Within DFT-r2SCAN, Sr5GdCuMg5O12 (P2_1/m) is found to have a mean atomic volume of 13.1 Å^3/atom.
Within DFT-r2SCAN, Th3(BO3)4 (I-43d) is found to have a ρ of 6.98 g/cc, a decomposition energy (negative if stable) of 279 meV atom⁻¹ and an atomization energy per atom of 7.10 eV/atom.
Within DFT-r2SCAN, NiSn3V16O48 (P1) is found to have a net magnetic moment μ of 0.00 μB per atom.
Within DFT-HSE06, Ca2GeO4 (Fd-3m) is found to have a theoretical minimum vertical gap between the valence and conduction bands of 4.16 eV.
Within DFT-r2SCAN, Ag2ZnSiS4 (Pc) is found to have a net magnetic moment μ of 0.00 μB per atom.
Within DFT-r2SCAN, BaIrAs3 (I4mm) is found to have a mean atomic volume of 21.4 Å^3/atom.
H in an interstitial position (H_i) in Cd3Sb2I6 (P-3m1) was studied in the study of a defect (r2SCAN+rVV10, against HSE06's band edges), where its ΔE_f of the defect at midgap under optimal growth conditions for its formation equals 1.69 eV.
Cd4B6O13 (I-43m) was studied in a hybrid's calculation of manganese's light (HSE06 ΔSCF on r2SCAN+U's structure, scaled to measurement), where its Mn²⁺ emission energy equals 2.27 eV.
Within DFT-r2SCAN, the (10-14) surface of CaCoSi2 (R-3m) is found to have an E_vac − E_F of 3.87 eV.
V3O7 (P2_1/c) was studied in r2SCAN+U, where its ΔH_f equals -2.34 eV/atom. In experiments on V3O7 (C2/c), the formation enthalpy is -2327.9 kJ/mol, or -2.4127 eV/atom (298 K).
Within r2SCAN+rVV10, Cs2MgBr4 (Pnma) is found to have a modulus of elasticity in shear of 6 GPa and a Young modulus of 15 GPa.
Within r2SCAN+rVV10, SnGe2Si (I-42d) is found to have a mean atomic volume of 24.4 Å^3/atom.
A (102) slab of PbYO (P4/nmm) was studied in DFT-r2SCAN (remark: on (102), next to O and Y), where its energy barrier for dissociating gaseous H2 on the surface (r²SCAN) equals 0.59 eV, its r2SCAN activation energy for dissociation of adsorbed H2 equals 0.70 eV, its r2SCAN saddle-point energy for H2 dissociation equals 0.59 eV and its r²SCAN co-adsorption energy of adjacent H2 fragments equals 0.59 eV.
Within r2SCAN+rVV10, Mg4P2IBr (I-4) is found to have a ρ of 2.69 g/cc and an atomization energy per atom of 3.04 eV/atom.
KSnCl3 (Pnma) was studied in r2SCAN+rVV10, where its ρ equals 2.95 g/cc, its decomposition energy (negative if stable) equals 30 meV atom⁻¹ and its atomization energy per atom equals 3.30 eV/atom.
LiBeVO4 (I-4) was studied in DFT-r2SCAN, where its electronic part of the relative permittivity at the r²SCAN level equals 3.35.
Within DFT-HSE06, ZnBeSi2N4 (I-4) is found to have a mean atomic volume of 9.3 Å^3/atom.
Mg4ZnO5 (Immm) was studied in HSE06 with spin-orbit coupling where it matters, over all directions, where its conduction-band effective mass equals 0.36 m_e.
Within DFT-r2SCAN, Mg2As2O7 (P21/c) is found to have an energy gain upon hole self-trapping of 1.04 eV and a depth of the hole polaron level of 2.36 eV.
Within DFT-r2SCAN, Zn2O(SeO3) (P2_13) is found to have a theoretical band gap of 3.71 eV.
Cu4Pt5IrTe11I4 (C2/m) was studied in r2SCAN+rVV10, where its mean atomic volume equals 26.5 Å^3/atom.
La3Co4Si3BI (Imm2) was studied in DFT-r2SCAN (remark: the magnetic order is undecided), where its maximum local magnetic moment equals 0.14 μ_B, its saturation magnetization equals 0.01 T, its magnitude of the spin polarisation P at the Fermi energy equals 23 % and its min(E_non-FM) − E_FM equals 0.0 meV per magnetic atom.
BaMgPd (P4/nmm) was studied in DFT-PBEsol, where its modulus of elasticity in shear equals 15 GPa and its Young modulus equals 37 GPa.
Within HSE06+D3, SbAsSe3 (P21/c) is found to have a net magnetic moment μ of 0.00 μB per atom.
Within DFT-PBEsol, RhIr3GaGe3 (Pm) is found to have a ΔH_f of -0.36 eV/atom.
Within DFT-PBEsol, Th2O2S (P-3m1) is found to have a mean atomic volume of 17.7 Å^3/atom.
Within r2SCAN+rVV10, Li2Mo3Se3S (P1) is found to have a modulus of elasticity in shear of 28 GPa and a Young modulus of 73 GPa.
Within a fit to the RPA's screening (on r2SCAN's bands), BeZn2Si3As6 (Fdd2) is found to have an inverse screening radius of 1.22 Å⁻¹.
InAl2Cl7 (C2) was studied in derived from HSE06, and from the study of self-trapping (r2SCAN, with the carrier's self-interaction removed), with any spin-orbit correction, where its theoretical band gap (including any spin-orbit correction) minus the self-trapped hole level depth equals 2.52 eV.
Within DFT-r2SCAN, a neutral vacant Pt site (Va_Pt) in NbPtAl (P6_3/mmc) (Pt-rich chemical potentials) is found to have a formation energy E_f of 2.97 eV.
Within r2SCAN+rVV10, GaPHF (P-3m1) is found to have a ρ of 2.91 g/cc, a decomposition energy (negative if stable) of 211 meV atom⁻¹ and an atomization energy per atom of 3.40 eV/atom.
K2Ti3O6 (P2_1/m) was studied in DFT-r2SCAN, where its theoretical band gap equals 0.09 eV.